EAM (force field) gives TaMo<sub>15</sub> (Pm-3m, #221) a lowest zone-center optical phonon frequency (negative if imaginary) of 127.6 cm-1.
DFT (PBEsol) predicts that VTi<sub>2</sub>Si<sub>2</sub>C<sub>5</sub> (P3m1, #156) (+3% equibiaxial strain in (11-20)) has a total magnetic moment per atom of 0.05 μB per atom.
r2SCAN meta-GGA predicts that MnCoF<sub>6</sub> (R-3, #148) (remark: not the ground state) has a total magnetic moment per atom of 0.75 μB per atom.
r2SCAN meta-GGA predicts that MnFe<sub>11</sub>Ir<sub>4</sub> (Pm-3m, #221) (-1.6% equibiaxial strain in (001)) has an electronic DOS in a window of about ±0.4 eV centered on the Fermi energy of 0.562 states/eV per atom, a degree of spin polarisation around E<sub>F</sub> of -33.37 %, a highest spin magnetic moment among all atomic sites of 3.524 Bohr magnetons, an energy difference ΔE with respect to the unstrained lattice of 4.951 meV/atom and an avg. in-plane stress (+ = tension) of -3.840 GPa.
r2SCAN meta-GGA predicts that Sn<sub>5</sub>Pb<sub>2</sub>Si<sub>3</sub> (Imm2, #44) (+1% equibiaxial strain in (001)) has a lattice parameter a of 4.403 angstrom, a cell parameter along the b axis of 4.492 angstrom, a lattice constant c of 31.86 angstrom, a D<sub>calc</sub> of 5.755 g cm⁻³, an average nearest-neighbour interatomic distance of 2.697 angstrom and a shortest bond length from Sn to its first coordination sphere of 2.641 angstrom.
HSE06+D3 predicts that C6H14Se5 (C2) (at 3 GPa) has a theoretical bandgap energy of 3.84 eV.
r2SCAN meta-GGA predicts that Co<sub>3</sub>Ag<sub>2</sub>Cu<sub>2</sub> (I4mm, #107) has an electronic DOS in a window of about ±0.2 eV centered on the Fermi energy of 0.474 states/eV per atom, a degree of spin polarisation around E<sub>F</sub> of -47.72 % and a highest spin magnetic moment among all atomic sites of 1.994 Bohr magnetons.
DFT (PBEsol) gives WN (P63mc) (started as wurtzite) a cell volume per atom of 11.6 Å³/atom. In experiments on WN (P-6m2), the volume is 10.23 Å³/atom (diffraction).